First-principles data

PBEsol predicts that the (010) surface of Pb4SSeTe2 (space group C2/m) (11.0 Å film) has a surface energy of 0.46 J/m2.

PBE predicts that the (0001) surface of β-silicon nitride (space group P6₃/m) (5.9 Å film) has an ionization energy of 6.14 eV.

Measurements on PtS2 (1T layered, P-3m1) find a band gap of 1.03 eV (few layers, film, 3.8 nm, 77 K, STS). r2SCAN gives a sheet of PtS2 (space group P-3m1) (3 layers) a calculated band gap of 0.70 eV.

vdW-DF-cx predicts that a (100) slab of HgIn₂ (about 9 Å thick) has a calculated band gap of 0.00 eV.